| Crystal | Symmetry | Case | measured | Method | Remark | Total magnetic moment per atom [Bohr magnetons per atom] |
|---|---|---|---|---|---|---|
| wurtzite MnTe | P6<sub>3</sub>mc | -2% biaxial strain in the (10-10) plane | - | LAK | not the ground state | 2.50 |
| hexagonal As1 C2 Cr4 Ge1 | P-6m2 | - | - | r²SCAN | - | 1.09 |
| orthorhombic Ca2 Gd1 Ir1 | Cmcm | - | - | r2SCAN+SOC | - | 1.85 |
| tetragonal Al4 Cr3 Ru1 | P4/mmm | - | - | r²SCAN | - | 1.17 |
| hexagonal As1 Mn1 Ti1 | P-62m | spins up-up-down | - | r²SCAN | - | 0.25 |
| hexagonal S4 Se2 V2 W1 | P-6m2 | - | - | HSE06+D3(BJ) | - | 0.23 |
| tetragonal Co1 Hf1 In1 Ti1 | P4mm | +2% uniaxial strain along [110] | - | SOGGA | - | 0.00 |
| cubic Fe3 Ge1 | Fm-3m | +1% biaxial strain in the (110) plane | unstrained Fe3 Ge1 (Fm-3m): saturation moment per atom = 1.323 μB (saturation magnetisation) | r²SCAN | - | 1.70 |
| triclinic C<sub>14</sub>H<sub>16</sub>Cu<sub>2</sub>N<sub>8</sub>S<sub>4</sub> | P-1 | at 0.5 GPa | - | r2SCAN+rVV10 | - | 0.05 |
| Rh4PtNi | Pm | - | - | PBEsol | - | 0.30 |
| NaMnO2 | P2/c | -0.75% uniaxial strain along [001] | - | r²SCAN | - | 0.00 |
| tetragonal Ag1 Eu1 F1 Te1 | P4/nmm | - | - | B3PW91 | - | 1.75 |
| tetragonal Cu3 Ti2 | P4/nmm | +1.2% biaxial strain in the (001) plane | - | PBEsol | - | 0.06 |
| YFeSn | P4/nmm | on the lattice of YFeGe | - | LDA | - | 0.12 |
| monoclinic Co1 S8 Ti4 | C2/m | - | - | r²SCAN | - | 0.11 |
| tetragonal Ni3 Pd1 | I4/mmm | - | Ni0.75Pd0.25 (alloy, Fm-3m): saturation moment per atom = 0.59 μB | r²SCAN | - | 0.67 |